Calculated properties

r²SCAN gives silver orthosilicate (space group P4_2/n, no. 86) an ε_elec from r2SCAN of 5.32.
r²SCAN predicts that Ag2CdS4Si (space group Pc, no. 7) has an ε_elec from r2SCAN of 5.77.
r²SCAN gives NaLaMgTeO6 (space group P21/m) an ε_elec from r2SCAN of 3.59.
r²SCAN gives Cd2MgTe3 (space group Cc, no. 9) an ε_elec from r2SCAN of 6.46.
r²SCAN gives potassium aluminate (space group Fd-3m, no. 227) an ε_elec from r2SCAN of 2.49.
r²SCAN gives BiNaRb2Se4 (space group I-42m, no. 121) an ε_elec from r2SCAN of 5.71.
r²SCAN predicts that Pb2HfTiO6 (space group I4mm) has an ε_elec from r2SCAN of 5.98.
r²SCAN predicts that Ag2GeMgS4 (space group I-4, no. 82) has an ε_elec from r2SCAN of 5.71.
r²SCAN gives zincblende gallium arsenide an ε_elec from r2SCAN of 11.64. Measurements on it find an electronic permittivity of 10.9 (used at 9-11 um).
r²SCAN predicts that chalcopyrite cadmium tin phosphide has an ε_elec from r2SCAN of 10.74. In the lab, it shows an electronic permittivity of 10 (chalcopyrite).
r²SCAN predicts that B15GaSe16 (space group Cm, no. 8) has an ε_elec from r2SCAN of 6.81.
r²SCAN gives Ba16Sn7SiS32 (space group P1) an ε_elec from r2SCAN of 4.92.
r²SCAN gives MgSiAsP (space group I212121) an ε_elec from r2SCAN of 8.19.
r²SCAN predicts that Mg3SeTe2 (space group Cc, no. 9) has an ε_elec from r2SCAN of 4.79.
r²SCAN predicts that ordered ZnSn0.5Ge0.5N2 (space group Pmn2_1, no. 31) has an ε_elec from r2SCAN of 6.22.
r²SCAN predicts that boron nitride (space group P6_3/mmc, no. 194) has an ε_elec from r2SCAN of 3.60. In experiments on it, the electronic permittivity is 4.95 (hexagonal (hBN), in the basal plane, optical measurements).
r²SCAN predicts that Cu2MgS2Se2Si (space group C2, no. 5) has an ε_elec from r2SCAN of 6.59.
r²SCAN gives Cl4Hg3O (space group P2_13, no. 198) an ε_elec from r2SCAN of 3.98.
r²SCAN gives Se4SnSrZn (space group Ama2, no. 40) an ε_elec from r2SCAN of 5.99.
r²SCAN gives Cu3PSe4 (space group Pmn21) an ε_elec from r2SCAN of 12.42.
r²SCAN predicts that Ag2GeS3 (space group Cmc2_1, no. 36) has an ε_elec from r2SCAN of 7.20.
r²SCAN gives ordered Ga0.75Al0.25N (space group Cm, no. 8) an ε_elec from r2SCAN of 5.07.
r²SCAN gives ordered AgGaTe0.5Se1.5 (space group C2, no. 5) an ε_elec from r2SCAN of 8.30.
r²SCAN predicts that BeCdGe2P4 (space group I-4) has an ε_elec from r2SCAN of 10.39.
r²SCAN predicts that AlSe2Tl (space group I4/mcm, no. 140) has an ε_elec from r2SCAN of 7.42.
r²SCAN gives As16Ba7MgS32 (space group P1, no. 1) an ε_elec from r2SCAN of 6.04.
r²SCAN predicts that Lu6WO12 (space group R-3) has an ε_elec from r2SCAN of 4.38.
r²SCAN gives potassium metavanadate (space group Pbcm, no. 57) an ε_elec from r2SCAN of 3.22.
r²SCAN gives defect chalcopyrite zinc gallium telluride an ε_elec from r2SCAN of 9.07.
r²SCAN gives Bi2In4S9 (space group P21/m) an ε_elec from r2SCAN of 8.12.
r²SCAN gives O32Si8SnZn15 (space group P1, no. 1) an ε_elec from r2SCAN of 3.19.
r²SCAN predicts that Bi2O4Sr (space group C2/m, no. 12) has an ε_elec from r2SCAN of 4.66.